Computed values

[WC] NiFe [P4/nmm, #129], biaxial ε∥ = -1%, (110) plane: DOS near EF (about ±0.2 eV) = 0.920 states/eV per atom, mean carrier speed at the Fermi energy = 3.011 10⁵ m/s, electron spin polarization in an energy window around EF = -36.74 %, maximum local spin moment = 2.527 Bohr magnetons; vs experimental value: unstrained Fe0.5Ni0.5 (alloy, Fm-3m): ordered moment = 2.54 μB (single crystal, for Fe, 300 K, disordered, neutron scattering)
[PET-OMat-S (machine-learned potential)] ordered CuInS1.5Se0.5 [C2, #5]: atomic volume = 22.6 Å^3/atom
[PW91] TiNbN2 [R-3m, #166]: E_form = -1.64 eV/atom
[PET-OMAD-S (machine-learned potential)] CdZnS2 [P3m1], on the lattice of CdZnSe2: elastic stiffness constant C44 = 21.53 GPa, ν (Hill average) = 0.226, longitudinal sound speed in the polycrystalline material = 4.045 km/s, polycrystalline transverse sound velocity = 2.406 km/s, ΘD (elastic) = 270.6 K
[LDA] ordered Ge0.5Sn0.5O [P4mm, #99]: calculated Eg = 0.73 eV
[LDA] GeSc2TeS3 [Imm2, #44], biaxial ε∥ = +2.4%, (001) plane: first-shell Te bond distance (max.) = 2.874 angstrom, strain along the (001) plane normal = -0.990 %
[WC] ordered HTa0.5Nb0.5Se3 [Fm-3m, #225], at 4 GPa: DOS near EF (about ±0.2 eV) = 0.907 states/eV per atom
[GFN1-xTB (tight binding)] ordered AlAs0.75P0.25 [P-43m, #215]: atomic volume = 21.5 Å^3/atom
[SCAN] W2MoTe2SSe3, 2D sheet, -0.75% in-plane biaxial strain (remark: doubtful): VBM depth below vacuum = 5.07 eV
[GLLB-SC] SnSi3O8 [Cmmm], on the lattice of SnGe3O8: effective mass of electrons = 0.30 m_0
[PBEsol+D3] AlN [P63/mmc], +1.5% uniaxial strain along [11-20], other dimensions held (remark: without LO-TO splitting): highest phonon wavenumber at q = 0 (without LO–TO splitting) = 792 cm-1; vs experimental value: AlN (F-43m): highest zone-centre phonon = 646 cm⁻¹ (film, infrared spectroscopic ellipsometry)
[GGA-PBE] Sn3CGe2 [P3m1, #156]: softest optical mode frequency at q = 0 (negative if unstable) = 40.73 cm-1
[GGA-PBE] lanthanum scandate (LaScO3) [P3m1, #156]: low-frequency dielectric constant = 25.8; vs experimental value: LaScO3 (Pnma): static permittivity = 30 (298 K)
[GGA-PBEsol] Pb2HfTiO6 [P4/mmm]: E_form = -2.48 eV/atom
[GGA-PBE] Pb2SbNbO6 [Amm2, #38], biaxial ε∥ = +2.4%, (001) plane: effective mass of electrons = 0.52 m_0
[r2SCAN+rVV10] CdSnO2 [P4/nmm, #129]: hole effective mass (harmonic mean over directions) = 0.641 m_0
[WC] anti-NiAs-type niobium mononitride, NiAs-type before relaxation (remark: doubtful: it includes the strain energy of another functional's geometry): E_form = -1.40 eV/atom; vs experimental value: NbN (phase not stated): formation enthalpy = -59 kcal/mol (298 K)
[GGA-PBE] LaLi2In [Fm-3m, #225]: atomic volume = 22.9 Å^3/atom
[SCAN] Ta2NbVO10 [Pm, #6], +0.75% uniaxial deformation along [001]: calculated minimum direct band gap = 1.907 eV
[LDA] Sc6VTe2 [P-62m]: E_form = -0.62 eV/atom
[PET-OMAD-S (machine-learned potential)] Ag5FCl4 [I4/mmm, #139], biaxial ε∥ = +2%, (100) plane: strain energy Es = 2.448 meV atom⁻¹, average in-plane stress (tensile positive) = 0.980 GPa
[GGA-PBEsol] Zintl phase sodium thallide: atomic volume = 26.5 Å^3/atom; vs experimental value: volume = 25.97 Å³/atom (diffraction)
[GGA-PBE] spinel CdIn2O4 [Fd-3m], +2.4% biaxial strain in the (001) plane: effective mass of electrons = 0.14 m_0
[MS2] LaYO3 [R-3c]: effective mass of electrons = 1.12 m_0